## tetragonal BaO3Ti (space group P4mm)
GGA-PBE results
volume: 13.3 Å³ per atom
measured: volume = 12.86 Å³/atom (diffraction)

## RbBr (space group Fm-3m), on the lattice of KBr
GLLB-SC results
mean electron effective mass: 0.40 electron masses

## HfO8TiZr2 (space group P1)
SevenNet-l3i5 (machine-learned potential) results
volume: 11.7 Å³ per atom

## ordered Cd0.75Zn0.25S (space group P-43m)
GGA-PBE results
remark: doubtful
mean electronic relative permittivity: 6.234
long-wavelength refractive index (mean over directions): 2.497

## Ge2HfO8Si (space group Pmmm), +1% [001] uniaxial strain
GGA-PBEsol results
longest distance from O to its first shell of neighbours: 2.043 Å
mean transverse strain: -0.082 %

## PbSe2Zn (space group R-3m)
rev-vdW-DF2 results
volume: 28.0 Å³ per atom

## AgCuLa (space group P-6m2)
GGA-PBE results
formation energy: -0.24 eV per atom

## Bi2CoGeO6 (space group R3), ε_biax = -0.75% in the (0001) plane
LDA+U results
density of states within about 0.2 eV of the Fermi level: 0.482 states/eV per atom
spin polarisation near the Fermi level: -100 %
largest spin moment on one atom: 2.588 μB